First-principles data

| compound | symmetry | case | method | remark | result | measured |
|---|---|---|---|---|---|---|
| CsRbBi₂F₈ | P2/m | - | PBEsol | - | theoretical band gap 4.6 eV | - |
| magnesium wolframate | I4₁/amd | (110) slab, 9.5 Å film | PBE0@PBE | - | theoretical smallest direct gap 6.357 eV | bulk MgWO4 (wolframite, P2/c): band gap = 4.06 eV (direct, optical absorption) |
| Pb3CdSn2Te4Se2 | Cmmm | - | PBEsol | - | density of states within about 0.4 eV of the Fermi level 0.130 states/eV per atom | - |
| NiAl₂ | C2/m | (100) slab, 18.9 Å film | PBEsol | - | surface energy 1.6 J/m² | - |
| BiInAsSb | R3m | (112̄0) slab, 6.2 Å film | PBEsol | - | work function 4.1 eV | - |
| Pt₃Al | I4/mcm | (101) slab, 8.9 Å film | PET-MAD-S 1.6 (machine-learned potential) | - | surface energy 1.7 J/m² | - |
| HfZr₂N₃ | I4/mmm | (110) slab, 9.2 Å film | PBE | - | surface energy 1.5 J/m² | - |
| ScGaO₃ | Cm | Hg on the Sc site (6-fold site), 1-in-6 replacement | r2SCAN | - | substitution energy 9.6 eV | - |
| ScCuS2 | P3m1 | - | HSE06 | - | theoretical smallest direct gap 2.705 eV | smallest direct gap = 2.3 eV (optical absorption) |
| Mg₄H₂O₅ | P3̄m1 | two-dimensional (2D) nanosheet, 1 layer | PBE+D3(BJ) | - | theoretical band gap 2.6 eV | - |
| CoIr₂ | C2/c | - | PBEsol | doubtful | net moment 0.1 μB per atom | - |
| In₂Ga₃Sb₅ | Cm | Ge on the In site (GeIn) (site 2 of 2), 1 in 6 | r2SCAN | - | lattice constant a 7.742 Å; lattice constant b 4.467 Å; lattice constant c 18.26 Å; mean distance from the doped site to its 4 nearest neighbours 2.697 Å; change in volume per atom -0.638 % | - |
| Ba₂BiSbS₆ | C2/m | - | PBE | - | mean distance from Ba to its 5 nearest neighbours 3.208 Å | - |
| α-PbO2-type GeO2 | Pbcn | (100) surface, 8.8 Å film | revPBE | doubtful: it includes the strain energy of another functional's geometry | surface energy 1.2 J/m² | - |
| ilmenite cadmium metastannate | R3̄ | - | PBEsol | - | mean electron mass 0.16 electron masses | - |
| indium monoantimonide | - | (110)-oriented slab, about 9 Å thick, with As for the outermost Sb | HSE06@PBE | - | theoretical smallest direct gap 0.953 eV | - |